Simulation summary

| formula | space group | theory | remark | result | measured |
|---|---|---|---|---|---|
| Ho₂Mo₂C₃ | C2/m | r²SCAN | metallic, and in good metals electrons carry most of the heat | electronic thermal conductivity κe at room temperature estimated using the Wiedemann-Franz law 11 W m-1 K-1; Pugh's ductility index (B/G) 1.55; longitudinal wave velocity 5.90 km s⁻¹; shear sound velocity 3.47 km s⁻¹; vm 3.85 km s⁻¹; Debye temperature (ΘD) 469 K; minimum lattice contribution to the thermal conductivity 1.2 W m-1 K-1 | - |
| Zn₇Al₅ | C2/m | r²SCAN | - | formation enthalpy 0.10 eV per atom | - |
| NH₄Be(NH₃)F₃·NH₃ | P2₁2₁2₁ | r2SCAN+rVV10 | - | mh* along a 7.0 m0 | - |
| Ca2In3Sn4 | C2/m | r²SCAN | - | D(EF) 0.37 per eV per atom | - |
| Ba₂SrB₁₈ | P4/mmm | r²SCAN | - | reflectance at a wavelength of 450 nm 31 %; reflectance at a wavelength of 550 nm 32 %; reflectance at a wavelength of 633 nm 31 %; reflectance at a wavelength of 650 nm 31 % | - |
| Cu₄ZrTe₄ | I4̄2m | r2SCAN+rVV10 | - | m* of holes parallel to the (001) plane 0.79 m0; c-axis hole mass mh,c 1.4 m0 | - |
| RaGaAtO₆ | P312 | r²SCAN | - | E(VB) − E(VB−1) 0.00 eV | - |
| YZrIn₂ | Pmmm | r²SCAN | - | average volume of yttrium atoms by Bader partitioning 18.1 Å3; average volume of zirconium atoms by Bader partitioning 19.6 Å3; average volume of indium atoms by Bader partitioning 29.2 Å3 | - |
| C24H16CoN10Se2 | P-1 | r2SCAN+rVV10 | - | per-atom electron population of the occupied H(1s) states 0.6; occupied H 1s band centre relative to the VBM -6.89 eV; per-atom electron population of the occupied Se(4p) states 4.3; occupied Se 4p band centre relative to the VBM -1.70 eV | - |
| K₃PaO₄ | P2/c | r²SCAN | - | energy above the convex hull 0.0 meV per atom; cohesive energy 5.23 eV per atom; mass density 4.69 g/cm³; spin-orbit-corrected formation energy per atom -2.704 eV per atom | - |
| Mg₂InN | P6₃/mmc | r²SCAN | - | In quadrupolar coupling magnitude 153 MHz; In NQR frequency ν_NQR (highest line) 25.5 MHz; electric field gradient Vzz at N 2.68 ×10²¹ V/m²; asymmetry parameter of the electric field gradient at N 0.00; N quadrupolar coupling magnitude 1.32 MHz; N NQR frequency ν_NQR (highest line) 0.992 MHz | - |
| Ti₄FeZn₃ | P4/mmm | r²SCAN | - | formation enthalpy -0.24 eV per atom | - |
| NH4CdCl3-type rubidium lead iodide | - | r2SCAN+rVV10 | - | electron effective mass for density of states calculations 1.5 m0; NC (300 K) 4.4e+19 cm^-3; energy separation to the next conduction band 0.00 eV; hole mass 1.3 m0; hole DOS mass mdh 2.1 m0; hole effective density of states (Nv) at room temperature 7.5e+19 cm^-3 | - |
| Cs₂VF₄ | I4/mmm | r2SCAN+U | - | per-atom electron population of the occupied Cs(5p) states 5.9; occupied Cs 5p band centre relative to the VBM -9.11 eV; per-atom electron population of the occupied V(3d) states 3.4; occupied V 3d band centre relative to the VBM -0.73 eV; per-atom electron population of the occupied F(2p) states 5.8; occupied F 2p band centre relative to the VBM -5.42 eV | - |
| Rb₃YNp₂Te₆ | C2/m | r2SCAN+rVV10 shifted to the HSE06 gap | - | calculated blueshift of the absorption onset from the bandgap 0.21 eV; optical absorption edge at 10 μm⁻¹ (direct transitions only) 2.22 eV; maximum theoretical PV efficiency for a 0.5-micrometer-thick absorber (direct absorption only) 20.3 % | - |
| CuCoRhF₆ | Pc | r2SCAN+U | - | NN Cu–F separation 1.95 angstrom; NN Co–F separation 1.96 angstrom; NN Rh–F separation 1.99 angstrom | - |
| CaIr₂SiAs | P4/nmm | r²SCAN | - | unscreened Drude plasma frequency ħω_p 4.11 eV; smallest principal Drude plasma energy ħω_p 2.64 eV; lowest volume plasmon energy Ep 19.69 eV; quasi-static Q_LSPR (−ε1/ε2) at 633 nm 0.05; fraction of incident sunlight absorbed by an opaque specimen 45 %; visible transmittance T_vis at a film thickness of 10 nm 28 % | - |
| CoPdF6 | R-3 | r2SCAN+U | - | net magnetization 0.36 T | - |
| La₂MgMnO₆ | C2/m | r2SCAN+U | - | Pugh's ductility index (B/G) 2.65; longitudinal wave velocity 6.23 km s⁻¹; shear sound velocity 3.12 km s⁻¹; vm 3.50 km s⁻¹; Debye temperature (ΘD) 460 K; minimum lattice contribution to the thermal conductivity 1.3 W m-1 K-1 | - |
| KInCl₃ | P3̄ | r2SCAN+SOC | - | Eg (r2SCAN+SOC) 3.36 eV | - |
| WFe₂Ir | I4̄m2 | r²SCAN | - | electric field gradient Vzz at W -4.71 ×10²¹ V/m²; asymmetry parameter of the electric field gradient at W 0.00 | - |
| ZrTa3N6 | P21/m | r²SCAN | - | DOS(EF) (with SOC) 0.17 per eV per atom; cohesive energy including spin-orbit coupling 7.06 eV per atom | - |
| MgTi2O5 | C2/c | r²SCAN | - | r²SCAN bandgap excluding SOC 3.16 eV | MgTi2O5 (alloy, Cmcm): band gap 3.4 eV |
| AlIrO₄ | Cmmm | HSE | - | calculated band gap Eg 1.11 eV | - |